DFT results

Compound  Symmetry  Case  Theory  Remark  Result  expt.
orthorhombic NiIr3Si2  #69  -  GGA-PBEsol  -  E_form -0.48 eV atom⁻¹  -
orthorhombic InS  #58  under uniaxial strain of +0.5% in the [001] direction  r2SCAN meta-GGA  -  volume per atom 24.9 Å^3/atom  unstrained InS (Pnnm): volume 23.29 Å³/atom (diffraction)
hexagonal RhBa3C3N3  #176  -  r²SCAN+rVV10  -  calculated lowest direct bandgap 1.096 eV  -
tetragonal GaFeZr2C  #123  -  r²SCAN+rVV10  not the ground state  magnetic moment per atom 0.48 Bohr magnetons per atom  -